Simulation summary

Q: What does PBE+D3(BJ) give for O2SnZn (P21/m, #11)?
A: The lowest optical phonon frequency at Γ (imaginary shown as negative) is 66.03 cm-1.

Task: estimate the DFT (LDA) result for Ga2Ge2Te5 (P-3m1, #164) (at 3 GPa).
Answer: calculated energy band gap 0.00 eV

Experimentally, unstrained BaO3Ti (phase not stated) has an electron mass of 10 m_e (smallest effective mass, slightly oxygen-deficient).
Task: estimate the DFT-PBE result for orthorhombic perovskite BaO3Ti (+4.5% uniaxial strain along [100]).
Answer: electron effective mass 0.92 m₀

Experimentally, Al0.4Ga0.6Sb (alloy, F-43m) has a band gap of 1.16 eV (300 K, cast ingot, p-type 8.6e17 to 2.8e18 cm-3, optical).
Q: What does DFT (LDA) give for Ga3Al2Sb5 (R3m)?
A: The calculated energy band gap is 0.26 eV.

Q: What does DFT-PBEsol give for a two-dimensional structure of Te2W?
A: The cell length a is 3.445 Å, the lattice parameter b is 6.245 Å, the mean nearest-neighbour (NN) spacing is 2.741 Å and the vertical distance between the top and bottom atoms is 4.193 Å.

Task: estimate the revTPSS result for L12 Fe3Ni (Pm-3m) (remark: doubtful).
Answer: average v_F 2.647 10⁵ m/s

Q: What does DFT (LDA) give for AgCoCu (Imm2, #44) (at 1.5 GPa) (remark: doubtful: the average over energy may be far from the value at the Fermi level itself, and can even change the other way)?
A: The density of states N(E) averaged over approximately E_F ± 0.2 eV is 1.381 states/eV per atom.

Task: estimate the MACE-MPA-0+D3(BJ) (machine-learned potential) result for Hf3PtS3Se5 (P3m1, #156).
Answer: bulk modulus B_0 44 GPa

Task: estimate the DFT-PBEsol result for WP2 (C2/m) (+1.6% uniaxial strain along [010]).
Answer: maximum first-shell bond length around phosphorus 2.762 Å and mean strain normal to the load axis -0.273 %

Q: What does DFT-PBE give for infinite-layer CaCoO2 (P4/mmm, #123) (-0.8% uniaxial strain along [100])?
A: The magnetic moment per atom is 0.50 μ_B/atom.

As measured, BaAg2S2 (P-3m1) has a volume of 23.97 Å³/atom (diffraction).
Q: What does DFT-PBEsol give for BaAg2S2 (P-3m1)?
A: The mean atomic volume is 23.0 Å^3/atom.

Q: What does SevenNet-0 (machine-learned potential) give for Pb2FeNbO6 (P4/mmm) (+1% biaxial strain in the (100) plane)?
A: The energy relative to the unstrained structure is 2.168 meV atom⁻¹ and the mean biaxial stress (tension positive) is 2.560 GPa.

Q: What does DFT-PBE give for a two-dimensional structure of Ge3SSe5 (remark: doubtful)?
A: The electron work function is 5.67 eV.

Task: estimate the DFT-PBE result for GeTiO3 (P4mm).
Answer: calculated energy band gap 1.73 eV

Q: What does DFT-PBEsol give for AsIn4P2Sb (P-4m2, #115) (at 2 GPa)?
A: The lowest optical phonon frequency at Γ (imaginary shown as negative) is 37.39 cm-1.

Q: What does EAM (force field) give for Al6TiW (Cmmm, #65) (remark: doubtful: it relaxed to a cell whose proportions differ from the given one's by over 8%)?
A: The shear modulus (VRH average) is 27.26 GPa, the polycrystalline Young's modulus (Hill) is 74.42 GPa, the Poisson's ratio from the Hill-averaged bulk and shear moduli is 0.365, the longitudinal wave velocity of the polycrystalline aggregate is 5.131 km s⁻¹, the polycrystalline shear wave velocity is 2.365 km s⁻¹ and the Debye temperature (elastic) is 309.9 K.

Task: estimate the GFN1-xTB (tight binding) result for CuAu-type In0.5Ga0.5P.
Answer: mean atomic volume 24.1 Å^3/atom

Task: estimate the PET-OMat-S (machine-learned potential) result for ordered Ge1.5Si1.5N4 (R3, #146).
Answer: bulk modulus B_0 217 GPa

Task: estimate the DFT-PBEsol result for NbO4Sb (P21/c, #14).
Answer: E_f -2.20 eV per atom

In experiments on NbO4Y (C2/c), the optical gap is 4.3 eV (luminescence excitation spectrum).
Q: What does GW (G0W0 from PBE) give for NbO4Y (P-4m2, #115)?
A: The calculated minimum direct band gap is 3.241 eV.

Task: estimate the DFT-PBEsol result for NbSi4Ti2V (Pmm2, #25).
Answer: E_f -0.48 eV per atom

Task: estimate the GFN1-xTB (tight binding) result for AlGaIn2N4 (P3m1, #156) (P3m1 order with 30% unlike pairs).
Answer: energy relative to the P3m1 ordering with 40% unlike pairs 2.286 meV atom⁻¹

Task: estimate the DFT (LDA) result for Cd2F6Hg (Immm, #71).
Answer: E_f -2.08 eV per atom

Q: What does AM05 give for BiNbO6Sn2 (Amm2, #38)?
A: The electron effective mass is 0.57 m₀.

Task: estimate the PET-OMat-S (machine-learned potential) result for Pb2ZrSnO6 (Amm2) (at 6 GPa).
Answer: mean atomic volume 14.0 Å^3/atom

Q: What does DFT-PBE give for CrMo2N3 (R-3, #148)?
A: The magnetic moment per atom is 0.15 μ_B/atom.

Experimentally, FeNi (P4/mmm) has a volume of 11.49 Å³/atom (diffraction).
Q: What does DFT-PBEsol give for L10 FeNi (P4/mmm, #123)?
A: The mean atomic volume is 10.9 Å^3/atom.

Task: estimate the PBE+D3 result for AlBNP (P-6m2, #187).
Answer: mean atomic volume 15.4 Å^3/atom

Q: What does DFT (LDA) give for Co2Cu3 (R-3m, #166) (+3% biaxial strain in the (0001) plane, other dimensions held)?
A: The magnetic moment per atom is 0.60 μ_B/atom.

As measured, Cu2S4TaTl (Ama2) has a = 7.387, b = 18.092, c = 5.523 Å (diffraction, on the paper's own axes).
Task: estimate the DFT-PBEsol result for Cu2S4TaTl (Ama2, #40) (-2.4% biaxial strain in the (001) plane).
Answer: cell length a 7.113 Å, lattice parameter b 17.54 Å, lattice parameter c 5.510 Å, density 6.190 g/cm3, mean nearest-neighbour (NN) spacing 2.400 Å and min. Tl–1NN distance 3.165 Å

Task: estimate the DFT (LDA) result for ordered Ta0.5Nb0.5N (C2, #5) (remark: doubtful).
Answer: electron effective mass 0.47 m₀

Q: What does SevenNet-0 (machine-learned potential) give for In2AlGaO6 (Cm)?
A: The mean atomic volume is 12.5 Å^3/atom.